{"compound": "tetragonal TaPt", "space_group": "P4/mmm, #123", "system": "(101) surface plane, film 4.6 angstroms in thickness", "method": "LDA", "calculated band gap [eV]": 0.00, "expt.": "bulk TaPt (phase not stated): band gap 0 eV (a metal, no gap)"}
{"compound": "monoclinic ordered In0.4Al0.6P0.2As0.8", "space_group": "Cm, #8", "system": "(010) surface plane, film 4.1 angstroms in thickness", "method": "HSE12", "calculated band gap [eV]": 2.84}
{"compound": "tetragonal Hf2CuIn", "space_group": "I4/mmm, #139", "system": "(100) surface plane, film 4.4 angstroms in thickness", "method": "HSE06", "calculated band gap [eV]": 0.26}
{"compound": "monoclinic TaW2Mo4", "space_group": "Cm, #8", "system": "(010) surface plane, film 6.3 angstroms in thickness", "method": "HSE06", "calculated band gap [eV]": 0.00}
{"compound": "K2NaP", "space_group": "P63mc", "method": "GW (G0W0@PBE)", "calculated band gap [eV]": 0.65}
{"compound": "tetragonal Cu3In", "space_group": "I4/mmm, #139", "system": "(100) surface plane, film 9.5 angstroms in thickness", "method": "r2SCAN+SOC", "calculated band gap [eV]": 0.00}
{"compound": "tetragonal ZrPd7As2", "space_group": "I4/mmm, #139", "method": "HSE06", "calculated band gap [eV]": 0.00}
{"compound": "Cd4HgS3Te2", "space_group": "Cm", "system": "(010) surface, 8.6 Å film", "method": "HSE06", "calculated band gap [eV]": 2.20}
{"compound": "tetragonal HfTiMoCu", "space_group": "P4mm, #99", "system": "(110) surface plane, film 6.9 angstroms in thickness", "method": "HSE06", "calculated band gap [eV]": 0.00}
{"compound": "monoclinic Sn2Te5", "space_group": "C2/m, #12", "system": "(100) surface plane, film 5.8 angstroms in thickness", "method": "HISS", "calculated band gap [eV]": 1.72}
{"compound": "RbAuS2", "space_group": "P4/mbm", "method": "LDA", "calculated band gap [eV]": 1.11}
{"compound": "tetragonal tin monosulfide", "space_group": "I4/m, #87", "system": "(110) surface plane, film 11.8 angstroms in thickness", "method": "HSE06", "calculated band gap [eV]": 1.96, "expt.": "bulk SnS (orthorhombic (GeS-type, Pnma)): band gap 1.16 eV (single crystal, 20 K, x-polarised optical absorption)"}
{"compound": "monoclinic ZrSnTe4", "space_group": "P2/m, #10", "method": "HISS", "calculated band gap [eV]": 0.00}
{"compound": "Hf4Ta4GaSi3", "space_group": "P2", "method": "HISS", "calculated band gap [eV]": 0.00}
{"compound": "triclinic ordered Sn0.25Ge0.5Si0.25Te1.25S0.75", "space_group": "P1, #1", "method": "PBEsol", "calculated band gap [eV]": 0.53}
{"compound": "ScAsTe", "space_group": "P4/nmm", "system": "(100) surface, 7.8 Å film", "method": "HSE06", "calculated band gap [eV]": 0.00}